Calculated properties

GGA-PBEsol predicts that tetragonal intermetallic KHg4Bi3 in P4/mmm, #123 (-1.5% (001) biaxial strain) (remark: doubtful) has a density of states within about 0.2 eV of the Fermi energy of 0.433 states/eV per atom.

r2SCAN meta-GGA predicts that Ca2MgCo2 in Immm (remark: doubtful: it relaxed to a cell whose proportions differ from the given one's by over 8%) has a density of states within about 0.2 eV of the Fermi energy of 0.684 states/eV per atom, a spin polarisation near the Fermi level of -29.45 %, a G_VRH of 25.80 GPa, a polycrystalline Young's modulus (Hill) of 65.01 GPa, a maximum site-projected spin moment of 1.788 μ_B and a VRH Poisson's ratio of 0.260.

HISS gives tetragonal hafnium telluride HfTe in P4/nmm, #129 (under biaxial strain of +3.6% in the (001) plane, other dimensions fixed) a density of states within about 0.2 eV of the Fermi energy of 0.544 states/eV per atom.

MS2 gives Ni3Sn-type Ti3In (+1% (0001) biaxial strain) a density of states within about 0.2 eV of the Fermi energy of 0.901 states/eV per atom.

GGA-PBEsol gives tetragonal indium selenide InSe in I4/mmm, #139 (+0.5% (001) biaxial strain) a density of states within about 0.2 eV of the Fermi energy of 0.155 states/eV per atom, a mean magnitude of the group velocity on the Fermi surface of 5.010 10⁵ m/s, an energy difference ΔE with respect to the unstrained lattice of 0.408 meV per atom and a direction-averaged in-plane stress σip (positive for tension) of 0.603 GPa.

LDA (VWN) predicts that tetragonal intermetallic Pu2Pt2Sn in P4/mbm, #127 has a density of states within about 0.2 eV of the Fermi energy of 3.065 states/eV per atom, a spin polarisation near the Fermi level of 86.90 % and a maximum site-projected spin moment of 4.756 μ_B.

HSE06 hybrid DFT gives tetragonal intermetallic Ba3LaZn4 in P4/mmm, #123 a density of states within about 0.2 eV of the Fermi energy of 0.541 states/eV per atom.

AM05 gives cubic Ge1 O2 in Fm-3m, #225 a density of states within about 0.2 eV of the Fermi energy of 0.106 states/eV per atom.

optPBE-vdW predicts that orthorhombic Cu2 S1 Te1 in Cmc2_1, #36 (using the Ag2TeS cell parameters) (remark: doubtful: a control may not isolate what it is meant to, or may not be quite as described) has a density of states within about 0.2 eV of the Fermi energy of 0.140 states/eV per atom.

GGA-PBEsol predicts that monoclinic As1 Bi2 P1 Sc4 in P2/m, #10 (under biaxial strain of -3% in the (010) plane, other dimensions fixed) has a density of states within about 0.2 eV of the Fermi energy of 0.324 states/eV per atom, an energy difference ΔE with respect to the unstrained lattice of 25.34 meV per atom and a direction-averaged in-plane stress σip (positive for tension) of -6.434 GPa.

r2SCAN meta-GGA predicts that Mn3Ge in Pm-3m has a density of states within about 0.2 eV of the Fermi energy of 0.631 states/eV per atom, a mean magnitude of the group velocity on the Fermi surface of 2.930 10⁵ m/s, a spin polarisation near the Fermi level of -44.40 % and a maximum site-projected spin moment of 3.177 μ_B. Measurements on Mn3Ge (P63/mmc) find an ordered moment of 2.2 μB (for Mn, give or take 0.1, at 10 K, by polarised neutron diffraction, on a single crystal).

GGA-PBEsol gives tetragonal intermetallic NbVRu4Zn2 in P4/mmm, #123 (uniaxial strain ∥ [110]: -1%) a density of states within about 0.2 eV of the Fermi energy of 0.633 states/eV per atom, an energy difference ΔE with respect to the unstrained lattice of 1.408 meV per atom and a uniaxial stress σ (positive in tension) of -3.076 GPa.

HSE06 hybrid DFT gives orthorhombic As2 Te1 Zr2 in Immm, #71 a density of states within about 0.2 eV of the Fermi energy of 0.080 states/eV per atom.

GGA-PBEsol predicts that trigonal intermetallic Zr4Nb5 in P-3m1, #164 has a density of states within about 0.2 eV of the Fermi energy of 1.292 states/eV per atom, a G_VRH of 37.84 GPa, a polycrystalline Young's modulus (Hill) of 103.5 GPa, a second-order elastic constant C11 of 178.1 GPa, a second-order elastic constant C12 of 90.07 GPa and a second-order elastic constant C13 of 108.4 GPa.

GGA-PBEsol gives tetragonal calcium iridium oxide Ca2IrO4 in I4/mmm, #139 (using the Sr2IrO4 cell parameters) a density of states within about 0.2 eV of the Fermi energy of 0.540 states/eV per atom.

WC predicts that tetragonal intermetallic V6WNb in P4/mmm, #123 has a density of states within about 0.2 eV of the Fermi energy of 1.646 states/eV per atom.

r2SCAN+rVV10 predicts that monoclinic Nb1 S2 Se2 Sn1 in C2/m, #12 (+3% shear, axes [010] and [001]) has a density of states within about 0.2 eV of the Fermi energy of 0.417 states/eV per atom.

WC predicts that rhombohedral intermetallic Pd3Sn4 in R-3m, #166 has a density of states within about 0.2 eV of the Fermi energy of 0.370 states/eV per atom.

r2SCAN meta-GGA predicts that monoclinic intermetallic Mo5Ag3 in C2/m, #12 has a density of states within about 0.2 eV of the Fermi energy of 0.811 states/eV per atom.

vdW-DF3-opt1 gives tetragonal intermetallic Sc2AuAl in P4/mmm, #123 a density of states within about 0.2 eV of the Fermi energy of 0.720 states/eV per atom and a mean magnitude of the group velocity on the Fermi surface of 3.235 10⁵ m/s.

TM predicts that tetragonal As2 Nb1 Si2 Ti1 in P4mm, #99 has a density of states within about 0.2 eV of the Fermi energy of 0.297 states/eV per atom.

HSE06 hybrid DFT predicts that tetragonal intermetallic Hf4Fe3Pt in P4/mmm, #123 has a density of states within about 0.2 eV of the Fermi energy of 0.260 states/eV per atom.

GGA-PBEsol gives Mn2B in I4/mcm a density of states within about 0.2 eV of the Fermi energy of 0.819 states/eV per atom.

DFT-LDA gives Mn4Co3Pd in P4/mmm (remark: doubtful: it relaxed to a cell whose proportions differ from the given one's by over 8%) a density of states within about 0.2 eV of the Fermi energy of 1.136 states/eV per atom, a spin polarisation near the Fermi level of 49.12 %, a G_VRH of 88.27 GPa, a polycrystalline Young's modulus (Hill) of 229.0 GPa, a second-order elastic constant C11 of 263.2 GPa and a second-order elastic constant C12 of 97.42 GPa.

GGA-PBEsol predicts that monoclinic intermetallic Ti2WCr2Mo in C2/m, #12 has a density of states within about 0.2 eV of the Fermi energy of 0.555 states/eV per atom.

rev-vdW-DF2 predicts that Sc2Rh4ZnAl in R-3m (on the lattice of Sc2Rh4ZnSn) has a density of states within about 0.2 eV of the Fermi energy of 0.343 states/eV per atom.

HSE06 hybrid DFT predicts that orthorhombic C2 N3 Ti5 in Immm, #71 (-1.5% (001) biaxial strain) has a density of states within about 0.2 eV of the Fermi energy of 0.281 states/eV per atom, an energy difference ΔE with respect to the unstrained lattice of 8.944 meV per atom and a direction-averaged in-plane stress σip (positive for tension) of -10.26 GPa.

r2SCAN meta-GGA predicts that orthorhombic tantalum vanadium rhodium antimonide Ta5VRhSb in Pmm2, #25 has a density of states within about 0.2 eV of the Fermi energy of 0.944 states/eV per atom, a spin polarisation near the Fermi level of 18.69 %, a G_VRH of 85.32 GPa, a polycrystalline Young's modulus (Hill) of 224.5 GPa, a maximum site-projected spin moment of 1.220 μ_B and a VRH Poisson's ratio of 0.316.

HSE06 hybrid DFT predicts that NiPd2Fe in P4/mmm (+2% biaxial strain in the (001) plane, other dimensions held) has a density of states within about 0.2 eV of the Fermi energy of 0.491 states/eV per atom, a spin polarisation near the Fermi level of -54.95 % and a maximum site-projected spin moment of 3.706 μ_B.

HSE06 hybrid DFT gives tetragonal intermetallic CoCuAuNi2 in P4mm, #99 (+1.6% (001) biaxial strain) a density of states within about 0.2 eV of the Fermi energy of 0.269 states/eV per atom, a spin polarisation near the Fermi level of -11.14 % and a maximum site-projected spin moment of 1.966 μ_B.

HSE06 hybrid DFT gives rhombohedral gold boride Au4B in R-3m, #166 a density of states within about 0.2 eV of the Fermi energy of 0.261 states/eV per atom.

mBEEF gives trigonal intermetallic IrCoCu2Al6 in P3m1, #156 (+6.75% shear, axes [0001] and [1-100]) a density of states within about 0.2 eV of the Fermi energy of 0.255 states/eV per atom.